Within PBEsol, Si8Ti5V3 (space group Cmmm) (+1% uniaxial strain along [001]) is found to have a mean atomic volume of 13.6 Å3/atom. Within PBE, LaNaO6Zr2 (space group Pmma) (Pmma order with 33% unlike pairs) is found to have a mean atomic volume of 13.7 Å3/atom. Within PBE, Au2PdPt (space group P2/m) (+1% uniaxial strain along [001]) is found to have a mean atomic volume of 16.7 Å3/atom. LaOPZn (space group P4/nmm) was studied in PBE, where its mean atomic volume equals 18.3 Å3/atom. silicon-II was studied in PET-OMAD-S (machine-learned potential), where its mean atomic volume equals 15.0 Å3/atom. Experimentally, Si (Fd-3m) has a volume of 20.02 Å³/atom (diffraction). Within PET-MAD-S 1.6 (machine-learned potential), Au2I3 (space group R-3c) is found to have a mean atomic volume of 31.4 Å3/atom. TaPbCSn (space group Pmm2) (at 10 GPa) was studied in PET-MAD-S 1.6 (machine-learned potential), where its mean atomic volume equals 18.7 Å3/atom. Within MACE-MPA-0 (machine-learned potential), TaW (space group Cmmm) is found to have a mean atomic volume of 17.0 Å3/atom. Within PBE, bismuth-I is found to have a mean atomic volume of 37.2 Å3/atom. In the lab, it shows a volume of 35.38 Å³/atom (diffraction). MoSe9W2 (space group Cmmm) was studied in PBEsol, where its mean atomic volume equals 31.8 Å3/atom. Within SevenNet-0 (machine-learned potential), InGa2AlO6 (space group R3) (-1.5% uniaxial strain along [1-100]) is found to have a mean atomic volume of 10.4 Å3/atom. Within r2SCAN+rVV10, TiS2 (titanium(IV) sulfide) (space group P-3m1) (+2.4% uniaxial strain along [1-100]) is found to have a mean atomic volume of 19.6 Å3/atom. As measured, unstrained TiS2 (P-3m1) has a volume of 19.14 Å³/atom (diffraction). Within PET-OMat-S (machine-learned potential), La2PtSi6 (space group Amm2) is found to have a mean atomic volume of 20.6 Å3/atom. Within PBE+D3(BJ), ordered AlSe0.5S0.5 (space group P-6m2) is found to have a mean atomic volume of 23.0 Å3/atom. BaNb3O9Sr2 (space group P4/mmm) was studied in PBEsol, where its mean atomic volume equals 13.2 Å3/atom. PrAs (praseodymium arsenide) (space group Fm-3m) was studied in PBEsol, where its mean atomic volume equals 25.9 Å3/atom. Measurements on PrAs (Fm-3m) find a volume of 26.96 Å³/atom (diffraction). Within PBE+U, CoO7Sr3V (space group Aea2) is found to have a mean atomic volume of 13.1 Å3/atom. Within r2SCAN+D3(BJ), hexagonal yttria (space group P-3m1) is found to have a mean atomic volume of 13.4 Å3/atom. Experimentally, Y2O3 (Ia-3) has a volume of 14.87 Å³/atom (diffraction). AgCl2Li (space group R-3m) (-0.5% uniaxial strain along [0001]) was studied in PBEsol, where its mean atomic volume equals 18.5 Å3/atom. Within PET-OMAD-S (machine-learned potential), ordered In0.75Ga0.25P (space group Pmmm) (at 3 GPa) is found to have a mean atomic volume of 19.0 Å3/atom. ordered Zr0.5Ti0.5N (space group C2/m) was studied in PBE, where its mean atomic volume equals 10.9 Å3/atom. Within RPBE, GeHgSTe (space group P4/mmm) is found to have a mean atomic volume of 25.9 Å3/atom. Cu9Mn3P7Tb2 (space group Pm) was studied in PBE, where its mean atomic volume equals 14.2 Å3/atom. Experiment gives Cu9Mn3P7Tb2 (P-6) a volume of 14.40 Å³/atom (173 K, diffraction). Within PBEsol, Al2LaLuO6 (space group I-42m) (+2.4% biaxial strain in the (100) plane) is found to have a mean atomic volume of 10.7 Å3/atom. Rb2Mg2SbBi (space group P4mm) (-2% uniaxial strain along [001]) was studied in PET-MAD-S 1.6 (machine-learned potential), where its mean atomic volume equals 34.4 Å3/atom. Within PBEsol, CdBe3Se2Te2 (space group Pm) is found to have a mean atomic volume of 22.2 Å3/atom. Within MACE-MPA-0 (machine-learned potential), MgCdZn4S6 (space group R3m) (-0.5% biaxial strain in the (11-20) plane) is found to have a mean atomic volume of 21.5 Å3/atom. AlN3Ti4 MAX phase (+1.6% biaxial strain in the (0001) plane) was studied in GFN1-xTB (tight binding), where its mean atomic volume equals 10.4 Å3/atom. In experiments on unstrained AlN3Ti4 (P63/mmc), the volume is 11.33 Å³/atom (diffraction). Within r²SCAN, ordered Hf0.5Zr0.5O2 (space group P21212) is found to have a mean atomic volume of 12.3 Å3/atom. TiSi (space group Cmmm) (+1.5% biaxial strain in the (001) plane) was studied in PBE, where its mean atomic volume equals 14.9 Å3/atom. ordered W0.5Mo0.5 (space group Cmmm) (+1% biaxial strain in the (010) plane) was studied in PBE, where its mean atomic volume equals 16.2 Å3/atom. Within PET-OMAD-S (machine-learned potential), Cd5Pb3Te8 (space group Cm) is found to have a mean atomic volume of 34.8 Å3/atom.